CsO<sub>4</sub>Br in F-43m by hybrid DFT (HSE06) => volume 24 Å^3/atom [expt.: CsO4Br (I41/amd): volume 20.42 Å³/atom (diffraction)]
CuAl2-type NiZr<sub>2</sub> by MS-PBEl => volume 18 Å^3/atom [expt.: volume 18.47 Å³/atom (diffraction)]
ScZrSnC in P6<sub>3</sub>mc by SOGGA => volume 18 Å^3/atom
SnCSi in Imm2 by DFT-PBEsol => volume 17 Å^3/atom
CoNi<sub>3</sub>Ga<sub>4</sub>Ge<sub>4</sub> in I-42m, ε_[110] = -3.6%, uniaxial by hybrid DFT (HSE06) => volume 14 Å^3/atom
MnP-type NiSi in Pnma, -2% uniaxial strain along [001] by PET-OMAD-S (machine-learned potential) => volume 12 Å^3/atom [expt.: unstrained NiSi (Pnma): volume 12.15 Å³/atom (diffraction)]
Cs<sub>2</sub>TeS<sub>2</sub> in Cmc2<sub>1</sub> by hybrid DFT (HSE06) => volume 38 Å^3/atom
Ni3In2Ge in P6/mmm, -2.4% biaxial strain in the (11-20) plane by PET-MAD-S 1.6 (machine-learned potential) => volume 16 Å^3/atom
Ta5Pt in P2/m by hybrid DFT (HSE06) => volume 17 Å^3/atom
In3AlP4 in I-42m by PET-OMat-S (machine-learned potential) => volume 25 Å^3/atom
indium monotelluride in Fmm2 by vdW-DF-C09 => volume 35 Å^3/atom [expt.: InTe (Fm-3m): volume 29.22 Å³/atom (diffraction)]
CaPt<sub>2</sub>Zn<sub>3</sub> in P6/mmm by DFT (r2SCAN) => volume 17 Å^3/atom
PbTi<sub>2</sub>O<sub>5</sub> in Pmmn by WC => volume 13 Å^3/atom
ScO2 in P-1, +1% uniaxial strain along [001] by DFT (r2SCAN) => volume 11 Å^3/atom
Zn<sub>2</sub>PBr in I-42d, ε_[001] = -0.5%, uniaxial by DFT-PBEsol => volume 23 Å^3/atom
Cu<sub>2</sub>TlGaSe<sub>4</sub> in I-42m by DFT-PBEsol => volume 23 Å^3/atom